{"compound": "HfSn2O6", "space_group": "No. 136", "method": "r²SCAN+rVV10", "mean atomic volume [A^3/atom]": 12.2}
{"compound": "Mn2HgSn(001) surface", "space_group": "No. 12", "method": "r²SCAN+rVV10", "surface energy σ [J/m^2]": 0.95}
{"compound": "CuFeO2", "space_group": "Pc", "lab value": "CuFeO2 (delafossite, rhombohedral, R-3m): saturation moment per atom = 1.25 μB (powder, in a saturating field, 8 K, pulsed-field magnetization)", "method": "r²SCAN+U", "net magnetization [μB/atom]": 0.00}
{"compound": "Ba2BiAlO6", "space_group": "Fm-3m", "method": "r2SCAN meta-GGA", "net magnetization [μB/atom]": 0.00}
{"compound": "TaSe", "space_group": "No. 11", "method": "r²SCAN+rVV10", "formation enthalpy [eV per atom]": -0.69}
{"compound": "VMo2O5", "space_group": "No. 2", "method": "r²SCAN+U", "formation enthalpy [eV per atom]": -2.08}
{"compound": "SrMgFe2", "space_group": "No. 129", "method": "r2SCAN meta-GGA", "D_calc [g/cm^3]": 3.84, "decomposition energy ΔEd (compound minus competing phases) [meV/atom]": 64, "cohesive energy Ec [eV per atom]": 3.19, "total density of states (TDOS) at EF [per eV per atom]": 0.80}
{"compound": "CuHg3AlO5", "space_group": "No. 4", "method": "r²SCAN+rVV10", "formation enthalpy [eV per atom]": -1.20}
{"compound": "RbPO3", "space_group": "No. 63", "method": "r2SCAN meta-GGA", "bulk modulus K [GPa]": 24}
{"compound": "TiRh4Al3(100) surface", "space_group": "No. 123", "method": "r2SCAN meta-GGA", "surface energy σ [J/m^2]": 1.84}
{"compound": "AlWO4", "space_group": "No. 12", "method": "r2SCAN meta-GGA", "bulk modulus K [GPa]": 266}
{"compound": "InW2N5", "space_group": "Cmcm", "method": "r2SCAN meta-GGA", "formation enthalpy [eV per atom]": -0.20}
{"compound": "Mg3SnP2Se2", "space_group": "No. 62", "method": "r²SCAN+rVV10", "net magnetization [μB/atom]": 0.00}
{"compound": "HfTa2W4", "space_group": "R-3m", "method": "r2SCAN meta-GGA", "mean atomic volume [A^3/atom]": 17.9}
{"compound": "Ni2AlSi", "space_group": "No. 123", "method": "r2SCAN meta-GGA", "mean atomic volume [A^3/atom]": 11.3}
{"compound": "Co2NiGa3", "space_group": "No. 164", "method": "r2SCAN meta-GGA", "elastic shear modulus [GPa]": 80, "Young's modulus of elasticity [GPa]": 209}